GGA-PBEsol run on monoclinic BiTaO4 (bismuth orthotantalate) (space group No. 15) finished: volume = 13.1 Å³/atom; vs observed: BiTaO4 (Pnna): volume 13.72 Å³/atom (diffraction)
r2SCAN+rVV10 run on tetragonal Hg5TaHfTe (space group No. 129) finished: volume = 24.5 Å³/atom
r²SCAN run on orthorhombic SnIrAs (space group No. 31) finished: volume = 19.4 Å³/atom
GGA-PBEsol run on cubic RhTcTi2 (space group No. 225) finished: volume = 14.3 Å³/atom
r²SCAN run on NaTh2ScBi4 (space group R-3m) finished: volume = 33.3 Å³/atom
r2SCAN+rVV10 run on Cs4PtH4 (space group I4/mmm) finished: volume = 27.7 Å³/atom
r2SCAN+rVV10 run on tetragonal Cd2Hg2Sr (space group No. 139) finished: volume = 25.9 Å³/atom
HSE06+D3 run on brucite (MDH) finished: volume = 7.7 Å³/atom; vs observed: volume 8.15 Å³/atom (diffraction)